DFT results

| Formula | Space group | Case | Method | Remark | Result | experiment |
|---|---|---|---|---|---|---|
| Sr4SeS3 | Pm-3m | - | PBE | - | ε_s 12.3 | - |
| tin niobium sulfide SnNbS₄ | P3m1 | - | LDA | - | DOS near E_F (about ±0.4 eV) 0.331 states/eV per atom | - |
| SiGe | Cm | neutral Ge vacancy (site 5 of 6), 36-atom cell | PBEsol | - | mean outward relaxation of the nearest neighbours around the defect -0.303 angstrom; max. displacement of host atoms 0.440 angstrom | - |
| CsBrF6 | R-3 | (11-20) surface, 4.0 Å film | PBEsol | - | calculated band gap 3.70 eV | - |
| TiSnS₂Se₂ | P2/m | 2D slab, 2-layer | r2SCAN+rVV10 | - | DOS near E_F (about ±0.2 eV) 0.175 states/eV per atom | - |
| indium gallium sulfide InGaS₃ | Cc | (010) facet, thickness t = 10.0 Å | PBEsol | - | calculated band gap 0.56 eV | bulk InGaS3 (P61): band gap = 2.73 eV (imaging spectroscopic ellipsometry) |
| MnCoCuAl | P4mm | - | PBEsol | not the ground state | magnetic moment per atom 1.13 μB/atom | - |
| HfTiS2Se2 | Pm | sheet, 1 layer | RPBE | - | E_vac − E_CBM 5.30 eV | - |
| α-Co | P6₃/mmc | - | r2SCAN | - | DOS near E_F (about ±0.4 eV) 0.788 states/eV per atom; spin polarization near the Fermi level -68.67 %; maximum local spin moment 1.836 μ_B | ordered moment = 1.72 μB (for Co, 0 K, neutron diffraction) |
| hafnium tin oxide HfSnO₄ | Pmn2₁ | - | PBE | - | calculated widest DOS gap near the Fermi level E_F 2.074 eV; calculated E_gap (HOMO-LUMO) 2.074 eV | - |
| W2Re2S4Te3Se | Pm | - | PBE | doubtful: it includes the strain energy of another functional's geometry | ΔH_f -0.26 eV atom⁻¹ | - |
| ThCr2Si2-type BaPd2As2 | I4/mmm | (100) surface, 6.7 Å film | PBEsol | - | work function 3.75 eV | - |